DFT results

crystal	space group	system	experimental value	functional	remark	result
(1 1 0) tetragonal Y2PtAg surface	P4/mmm	9.9 Å film	-	PBEsol	doubtful	electronic DOS in a window of about ±0.2 eV centered on the Fermi energy 0.767 states/eV per atom
(1 1 0) tetragonal HfTiMnRh surface	P4mm	10.9 Å film	-	PBEsol	-	electronic DOS in a window of about ±0.2 eV centered on the Fermi energy 0.780 states/eV per atom; degree of spin polarisation around E_F -45.92 %; maximum site-projected spin moment 1.885 μ_B
(10-10) hexagonal SrPtIn surface	P-62m	6.6 Å film	-	r2SCAN	doubtful	electronic DOS in a window of about ±0.2 eV centered on the Fermi energy 0.425 states/eV per atom
monoclinic MnAlTe4	P2/m	atomically thin sheet, 1 layer	-	rev-vdW-DF2	doubtful	electronic DOS in a window of about ±0.2 eV centered on the Fermi energy 0.415 states/eV per atom
(1 1 0) orthorhombic Fe3Ni4 surface	Immm	10.1 Å film	-	r2SCAN	-	electronic DOS in a window of about ±0.2 eV centered on the Fermi energy 0.706 states/eV per atom; degree of spin polarisation around E_F -58.74 %; maximum site-projected spin moment 3.244 μ_B
tetragonal MgPd8	I4/mmm	-	-	r2SCAN	-	electronic DOS in a window of about ±0.2 eV centered on the Fermi energy 1.157 states/eV per atom
(1 1 0) orthorhombic Nb3Ru surface	Cmcm	10.4 Å film	-	HSE06	-	electronic DOS in a window of about ±0.2 eV centered on the Fermi energy 0.511 states/eV per atom
rhombohedral Na2TcI6	R-3	atomically thin sheet, 2 layers	-	LDA	-	electronic DOS in a window of about ±0.2 eV centered on the Fermi energy 1.096 states/eV per atom
hexagonal MnCo3	P-6m2	-	Co0.75Mn0.25 (alloy, Fm-3m): ordered moment = 0.6 μB (for Co, average moment)	WC	doubtful	electronic DOS in a window of about ±0.2 eV centered on the Fermi energy 1.362 states/eV per atom; average electron speed at the Fermi level 2.705 10⁵ m/s; degree of spin polarisation around E_F 6.78 %; maximum site-projected spin moment 1.437 μ_B
rhombohedral Mg2LaZn2Sn2	R-3m	-	-	r2SCAN	-	electronic DOS in a window of about ±0.2 eV centered on the Fermi energy 0.275 states/eV per atom
(11-20) hexagonal IrCo2Ni surface	P-6m2	6.5 Å film	-	r2SCAN+rVV10	-	electronic DOS in a window of about ±0.2 eV centered on the Fermi energy 0.843 states/eV per atom; degree of spin polarisation around E_F -52.41 %; maximum site-projected spin moment 2.194 μ_B
Y3PtZn3Si2	P-62m	(10-10) surface, 17.6 Å film	-	PBEsol	-	electronic DOS in a window of about ±0.2 eV centered on the Fermi energy 0.434 states/eV per atom
tetragonal NbAu	P4/mmm	-	-	mBEEF	-	electronic DOS in a window of about ±0.2 eV centered on the Fermi energy 0.722 states/eV per atom; average electron speed at the Fermi level 5.972 10⁵ m/s
(11-20) trigonal TaWMo2P4 surface	P3m1	8.1 Å film	-	vdW-DF3-opt1	-	electronic DOS in a window of about ±0.2 eV centered on the Fermi energy 0.831 states/eV per atom
TiVCrMn	P4mm	(110) surface, 4.1 Å film	-	HSE12s	doubtful: a missing or small moment may come from starting with too little spin, or none	electronic DOS in a window of about ±0.2 eV centered on the Fermi energy 0.941 states/eV per atom
Cu5In	P-62m	(10-10) surface, 15.9 Å film	-	LDA	-	electronic DOS in a window of about ±0.2 eV centered on the Fermi energy 0.328 states/eV per atom